Simulation summary

With DFT (r2SCAN), we obtain for Mg7Zn2In2 in C2/m a V/N of 21.2 Å^3/atom. Calculations on Mn₂Ga₂Ge in C2/m with DFT (r2SCAN) yield a V/N of 15.7 Å^3/atom. Calculations on K₄PaO₅ in P-1 with DFT (r2SCAN) yield a V/N of 18.4 Å^3/atom. With DFT (r2SCAN), we obtain for PdAu6In2 in C2/m a V/N of 17.9 Å^3/atom. With DFT (r2SCAN), we obtain for La₃Pt₅Al₆ in Pmmn a V/N of 19.4 Å^3/atom. Calculations on Sr₂Ga₂SiO₇ in P2₁ with DFT (r2SCAN) yield a V/N of 14.1 Å^3/atom. With r²SCAN+rVV10, we obtain for GdPoAt in Pmmn a V/N of 41.3 Å^3/atom. With DFT (r2SCAN), we obtain for ZrPdP in Pnma a V/N of 15.9 Å^3/atom. Calculations on C₁₃H₁₃NO₅ in Pc with r²SCAN+rVV10 yield a V/N of 9.2 Å^3/atom. Calculations on AgCu₂PuCl₈ in P-1 with r²SCAN+rVV10 yield a V/N of 24.4 Å^3/atom. With DFT (r2SCAN), we obtain for MgCu₂Ge in Cmcm a V/N of 15.0 Å^3/atom. Calculations on Y3Mg2Au3Cd in Amm2 with DFT (r2SCAN) yield a V/N of 22.6 Å^3/atom. With DFT (r2SCAN), we obtain for RbCd(SCN)3 in P21/c a V/N of 22.1 Å^3/atom. As measured, RbCd(SCN)3 (P21/c) has a volume of 21.67 Å³/atom (diffraction). Calculations on GaSiTe₄ in I-4 with r²SCAN+rVV10 yield a V/N of 31.4 Å^3/atom. Calculations on Mn₂NiP in I-4 with DFT (r2SCAN) yield a V/N of 12.7 Å^3/atom. Calculations on CsRb₂Bi₂Br₉ in P-3m1 with r²SCAN+rVV10 yield a V/N of 37.2 Å^3/atom.